Calculated properties

At the PBEsol level, Sr2NI (strontium nitride iodide) [R-3m] shows a calculated largest Eg near the Fermi energy of 1.838 eV and a calculated energy gap between occupied and unoccupied states of 1.838 eV.
According to PBEsol, C2SiZr [P3m1] has a calculated largest Eg near the Fermi energy of 0.833 eV and a calculated energy gap between occupied and unoccupied states of 0.833 eV.
At the HSE03 level, the Ga_Zn defect in gahnite (zinc aluminate) (25% Ga) shows a calculated largest Eg near the Fermi energy of 4.586 eV and a calculated energy gap between occupied and unoccupied states of 0.000 eV.
At the r²SCAN level, the Vac_Te (q = 0) defect (site 3 of 4) in SeTe2Zn3 [P3m1] (36-atom cell) shows a calculated largest Eg near the Fermi energy of 1.039 eV and a calculated energy gap between occupied and unoccupied states of 1.039 eV.
At the r²SCAN level, Se substituting for Br in double perovskite Cs2AgInBr6 [Fm-3m] (8.33% Se) shows a calculated largest Eg near the Fermi energy of 0.536 eV and a calculated energy gap between occupied and unoccupied states of 0.536 eV. When undoped Cs2AgInBr6 (Fm-3m) is measured, the optical gap is 2.36 eV (powder, diffuse reflectance).
At the r²SCAN+rVV10 level, Mg2GeHfO6 [R3] shows a calculated largest Eg near the Fermi energy of 4.761 eV and a calculated energy gap between occupied and unoccupied states of 4.761 eV.
At the PBE+D3(BJ) level, the Nb_Hf defect in ordered Hf0.5Zr0.5S2 [C2/m] (1 in 6) shows a calculated largest Eg near the Fermi energy of 0.484 eV and a calculated energy gap between occupied and unoccupied states of 0.000 eV.
At the PBEsol level, N substituting for O (site 2 of 3) in In2Si2O7 [C2/m] (4.76% N) shows a calculated largest Eg near the Fermi energy of 1.281 eV and a calculated energy gap between occupied and unoccupied states of 0.582 eV.